DFT results

Formula  Space group  Theory  Volume [Å^3/atom]  experiment
tetragonal Ba2SrZr3O9  P4/mmm, #123  PBEsol  14.5  -
monoclinic Hf6TaNbC8  C2/m, #12  PBEsol  11.9  -
MoPt2-type VPt2  -  MACE-MPA-0 (machine-learned potential)  14.7  volume = 14.39 Å³/atom (diffraction)
orthorhombic Pb2HfTiO6  Pmm2, #25  PBE  14.0  -
Eu4HgSnS6  P-3m1  PET-OMat-S (machine-learned potential)  25.4  -
rhombohedral Li2VNbO6  R-3, #148  PBE  10.1  -
Ga2S2Te  I41md  PET-OMat-S (machine-learned potential)  27.0  -
trigonal Ga2AlN2Sb  P3m1, #156  PBE  17.0  -